Calculated properties

Compound  Space group  System  measured  Functional  Remark  Result
xenon difluoride  I4/mmm, No. 139  -  formation enthalpy = -163 kJ/mol (solid, 298 K)  r2SCAN+rVV10  -  formation energy -0.7 eV per atom
Co2Fe6Mn(001)  C2/m, No. 12  -  -  r2SCAN meta-GGA  -  surface energy 2.6 J/m²
HoNaTe2  R-3m, No. 166  -  -  r2SCAN+rVV10  -  volume 31 Å³ per atom
V2TaO6  P42/mnm, No. 136  -  -  r2SCAN+U  -  largest atomic moment 1.46 μB; magnetisation 0.37 T; lead of parallel spins over the best other order 5 meV per magnetic atom
CuScTiBSe2  P3m1  spin-orbit: if heavy  -  anisotropic Eliashberg theory in r2SCAN  -  superconducting temperature by anisotropic Eliashberg theory in r2SCAN, with any correction for spin-orbit coupling 0.2 K
Cs3Lu2Ge3TaTeO16(110)  Cm, No. 8  -  -  r2SCAN meta-GGA  may be polar  surface energy 0.7 J/m²
Al3Ag  Pm-3m, No. 221  -  -  r2SCAN meta-GGA  -  spin polarisation of the current, negative for the minority spin 0.00 %; lowest plasma frequency of any direction 10.51 eV; highest plasma frequency of any direction 10.51 eV; resistivity times mean free path 6.8 10⁻¹⁶ Ω m²; resistivity times mean free path, along the best axis 6.8 10⁻¹⁶ Ω m²; resistivity times mean free path, along the worst axis 6.8 10⁻¹⁶ Ω m²
SrGe3Si4  R-3m, No. 166  -  -  r2SCAN meta-GGA  -  volume 22 Å³ per atom
AlHfBO5  C2/c  -  -  r2SCAN meta-GGA  -  volume 9 Å³ per atom
Ta2NbB2  P4/mbm  (101) surface  -  r2SCAN meta-GGA  -  surface energy 3.5 J/m²
potassium dithioferrate  C2/m, No. 12  -  KFeS2 (C2/c): density = 2.563 g/cm³  r2SCAN meta-GGA  -  density 2.57 g/cm³; energy above competing phases 11 meV/atom; cohesive energy 3.89 eV/atom
NbGeAs  P4/nmm, No. 129  -  -  r2SCAN meta-GGA  -  bulk modulus 148 GPa
NiFeB2  Amm2, No. 38  -  -  r2SCAN meta-GGA  -  volume 8 Å³ per atom
stishovite (SiO2)  P42/mnm  -  optical gap = 8.75 eV (single crystal, 290 K, optical absorption threshold)  HSE06 hybrid DFT  -  computed band gap 7.7 eV
AuAgSb2Te2  Cc, No. 9  -  -  HSE06 hybrid DFT  -  computed least direct gap 0.80 eV
PdNiZnO4  P4122, No. 91  -  -  r2SCAN+U  -  bulk modulus 183 GPa
AgNaSbAs  Pna21, No. 33  -  -  HSE06 hybrid DFT  -  volume 25 Å³ per atom
Bi3LuSr3  Pnma, No. 62  -  -  r2SCAN+rVV10  -  density 6.73 g/cm³; energy above competing phases 1 meV/atom; cohesive energy 3.63 eV/atom
Re3TaC2  P-6m2, No. 187  -  -  G0W0 from r2SCAN  -  lifetime of electrons at 2 eV by G0W0 12.2 fs; inelastic mean free path of electrons at 2 eV by G0W0 6.4 nm; inelastic mean free path of electrons at 5 eV by G0W0 1.1 nm; lifetime of holes at 2 eV by G0W0 6.8 fs; inelastic mean free path of holes at 2 eV by G0W0 2.3 nm
Cu3Ge18O32  Cm  wavelength: 555, thickness: 200  -  r2SCAN meta-GGA  -  least plasma energy over polarisations 0.52 eV; ratio of the second-greatest to the greatest of the three principal plasma energies 0.69; reflectance at 555 nm 14 %; plasmonic quality −ε1/ε2 at 555 nm 0.00; lightness L* 45; redness a* 6
LaCdGaTiO6  Pc  -  -  r2SCANh  -  static dielectric constant 37
Ba6SrZrB6O18  R-3, No. 148  -  -  r2SCAN meta-GGA  -  magnetic moment 0.0 μB per atom
LuScPdB3C3Bi(0001)  R3, No. 146  -  -  r2SCAN meta-GGA  -  surface energy 1.5 J/m²
IrCoSb6  Pn-3, No. 201  -  -  r2SCAN meta-GGA  -  shear modulus 67 GPa; Young's modulus 164 GPa
PbHfO4  Cmmm  -  -  r2SCAN meta-GGA  -  computed least direct gap 1.46 eV
LiMg4Cu4Ge4  P-43m  -  -  DFT (PBEsol)  -  volume 16 Å³ per atom
Al3Li(10-17)  R-3m, No. 166  -  -  DFT (PBEsol)  -  surface energy 0.9 J/m²
Be3Ge  P-3, No. 147  spin-paired calculation  -  r2SCAN meta-GGA  -  computed band gap 0.0 eV
Ga3AsP3H3  Cmc21, No. 36  -  -  HSEsol  -  magnetic moment 0.0 μB per atom
V2CaO4  P-1, No. 2  -  -  r2SCAN+U  -  formation energy -2.8 eV per atom
YLu5N4  P-3m1, No. 164  -  -  r2SCAN meta-GGA  -  shear modulus 61 GPa; Young's modulus 155 GPa
Al2PdCuO4  R-3m, No. 166  -  -  r2SCAN meta-GGA  -  ratio of the second-greatest to the greatest of the three principal plasma energies 1; share of sunlight that a flat surface absorbs 73 %; transmittance of daylight through a film 200 nm thick 8 %; plasmonic quality −ε1/ε2 at 555 nm 0.00; reflectance at 555 nm 16 %; contrast of the reflectance between polarisations at 555 nm 7 points